First-principles data

At the HSE level, monoclinic Mg4Al2Te7 (C2, no. 5) shows a theoretical bandgap of 2.93 eV.
According to Ziman's formula (on r2SCAN's electron-phonon coupling, with PBEsol's spin-orbit correction), Na2ScIn3Te6 (R-3m) has a phonon-limited TCR at 300 K (r2SCAN, including any SOC correction) of 0.342 % per K.
According to Boltzmann equation in r2SCAN, with Nd's mass set to 45, NdBiTeO6 (P212121) (temperature: 300, mass of: Nd, mass: 45.0) has a share of κ_lat due to interband phonon tunnelling at 300 K (r2SCAN, Boltzmann equation, mass substitution on one element) of 22.78 %, a 4-phonon to total scattering rate ratio τ_4ph⁻¹/τ_tot⁻¹ for heat-carrying modes with one element's mass rescaled (phonon BTE, r2SCAN, 300 K) of 7.8 %, a κ-weighted median phonon MFP at 300 K with mass substitution on one element (Boltzmann transport, r2SCAN meta-GGA) of 34.9 nm, a r2SCAN phonon thermal conductivity in the a direction at 300 K from Boltzmann transport theory with one element's mass artificially altered of 1.88 W/m-K, a phonon thermal conductivity along the b axis at T = 300 K from r²SCAN Boltzmann transport calculations with the mass of one atomic species modified of 1.79 W/m-K and a lattice thermal conductivity along the c axis at 300 K (BTE, r2SCAN, one element's mass modified) of 1.87 W/m-K.
According to r²SCAN, tetragonal CaAg2GeTe4 (I-42m, no. 121) has a mean atomic volume of 33.9 A^3/atom.
According to r2SCAN+rVV10, trigonal HgWAsPSe2 (P3m1, no. 156) has a mean atomic volume of 22.5 A^3/atom.
At the r2SCAN+rVV10 level, CoO(OH) (Pnma) shows a theoretical density of 4.96 g/cm^3, an energy above the convex hull of competing phases of 9 meV/atom and a crystal binding energy relative to isolated atoms of 4.55 eV atom⁻¹. In the lab, CoO(OH) (NaHF2 type, R-3m) shows a density of 4.92 g/cm³ (X-ray density, X-ray powder diffraction).
According to r²SCAN, orthorhombic BaTa2Si4O14 (Cmm2, no. 35) has a magnetic moment per atom of 0.00 μ_B/atom.
According to r2SCAN+rVV10, rhombohedral Tl3SbS3 (R3m, no. 160) has a theoretical density of 7.13 g/cm^3, an energy above the convex hull of competing phases of -8 meV/atom and a crystal binding energy relative to isolated atoms of 3.15 eV atom⁻¹.
According to an independent-particle absorption spectrum with spin-orbit coupling (r2SCAN, with HSE06's shift), orthorhombic Ca2Bi2O7 (Imma, no. 74) (gap: HSE06, wavelength: 430, thickness: 400) has a theoretical absorption onset relative to the band gap with spin–orbit coupling of 0.26 eV, a refractive index at 430 nm including spin-orbit coupling of 2.37 and a double refraction at a wavelength of 430 nm with spin-orbit effects included of 0.060.
At the r2SCAN+rVV10 level, Hg2CdZnTe4 (I-42m) shows an E_f of -0.34 eV atom⁻¹.
At the DD-r2SCANH with spin-orbit coupling level, orthorhombic As2S3 (arsenic trisulfide) (Pmn2_1, no. 31) shows a DD-r2SCANH minimum direct gap minus fundamental gap of 0.12 eV.
At the r2SCAN, intrinsic part, bands filled at 300 K level, tetragonal Ti2WAl (P4/mmm, no. 123) shows a spin Hall conductivity σSH from the r2SCAN meta-GGA of 93 ħ/e S/cm and a r2SCAN spin Hall conductivity with spin polarization parallel to the spin current of 36 ħ/e S/cm.
At the r2SCANh level, hexagonal CoAuO2 (P6_3/mmc, no. 194) shows an E_f of -0.95 eV atom⁻¹.
According to r2SCAN+U, monoclinic FeTi6SbO16 (P2, no. 3) has a theoretical density of 4.79 g/cm^3 and an energy above the convex hull of competing phases of 8 meV/atom.
At the HSE level, monoclinic Cu2In2Se3S (C2, no. 5) shows a theoretical bandgap of 0.88 eV. Experiment gives CuInSe1.5S0.5 (alloy, I-42d) a band gap of 1.1 eV (film, 295 K, optical transmission).
At the r2SCAN+U level, triclinic Mn15FeO32(NO2) (P1, no. 1) shows an E_f of -1.70 eV atom⁻¹.
At the r²SCAN level, orthorhombic CoNi2Ga2Ge (Cmcm, no. 63) shows a shear elastic modulus of 90 GPa and an elastic modulus of 228 GPa.
At the HSE level, Li3Lu6Ag3Mg20S32 (R32) shows a theoretical Eg (direct) of 3.25 eV.
According to r²SCAN, trigonal SrCaScN2 (P3m1, no. 156) has an E_f of -1.20 eV atom⁻¹.
At the r²SCAN level, monoclinic Se2S (P2/c, no. 13) shows a mean atomic volume of 29.8 A^3/atom.
At the r2SCAN+rVV10 level, Rb2Ge2O3 (I213) shows a mean atomic volume of 19.8 A^3/atom.
According to HSE, orthorhombic KScVO4F (Pna2_1, no. 33) has a theoretical Eg (direct) of 5.09 eV.
According to Boltzmann equation in PET-MAD, on a structure that the potential relaxed and DFT didn't, BaLa2B2C2N2 (P21/c) (temperature: 300) has a relative coherence contribution to the lattice thermal conductivity at 300 K (BTE, machine-learned potential) of 7.25 %, a 4-phonon scattering normalised by total scattering for heat-transporting modes at 300 K (phonon Boltzmann equation, MLFF) of 8.9 %, a κ-weighted median phonon MFP (MLIP, BTE, 300 K) of 25.6 nm, a phonon thermal conductivity along a at 300 K from the BTE with MLIP force constants of 3.73 W/m-K, a lattice thermal conductivity along the b axis at 300 K from the Boltzmann transport equation with a machine-learning potential of 2.58 W/m-K and a c-axis phonon thermal conductivity κph at T = 300 K (Boltzmann transport equation, MLFF) of 2.98 W/m-K.
At the Boltzmann equation in r2SCAN level, rhombohedral AgScV2Te4 (R3m, no. 160) shows a relative coherence contribution to the lattice thermal conductivity at 300 K (r2SCAN) of 15 % and a r2SCAN average phonon linewidth-to-frequency ratio at 300 K of 4.8 %.
At the r2SCAN+rVV10 level, YRu2Si2 (I4/mmm) shows a theoretical bandgap of 0.00 eV.
At the r²SCAN level, monoclinic TiTaO4 (P2_1/c, no. 14) shows a theoretical density of 7.16 g/cm^3, an energy above the convex hull of competing phases of -5 meV/atom and a crystal binding energy relative to isolated atoms of 7.14 eV atom⁻¹.
At the r²SCAN level, rhombohedral NaAl3O6H2 (R-3m, no. 166) shows a theoretical density of 3.41 g/cm^3, an energy above the convex hull of competing phases of 32 meV/atom and a crystal binding energy relative to isolated atoms of 5.37 eV atom⁻¹.
At the r²SCAN level, tetragonal Ti4N5 (I4/m, no. 87) shows a photon-energy span of the optically clear window above the lowest-lying plasmon mode of 0.00 eV, a width of the photon-energy range with indefinite permittivity of 0.00 eV, a chroma √(a*² + b*²) of 6, a L* of 69, an a* (redness/greenness) of -2 and a colour coordinate b* of 6.
According to r²SCAN, the (0001) surface plane of trigonal Sc3Pt2AuSnSb2 (P3m1, no. 156) (remark: may be polar) has a specific surface energy of 1.40 J/m².
According to r2SCAN+U, monoclinic Rb6MnInO6 (P2/m, no. 10) has a theoretical Eg (direct) of 1.51 eV and a theoretical Eg^SOC of 1.51 eV.
At the r2SCAN+rVV10 level, rhombohedral Sr3LaP3 (R3c, no. 161) shows an incompressibility of 48 GPa.
At the DFT (r2SCAN) level, orthorhombic BaCuO2 (barium cuprate) (Cmcm, no. 63) (start: r²SCAN) shows a r²SCAN bandgap before the G₀W₀ correction of 1.04 eV.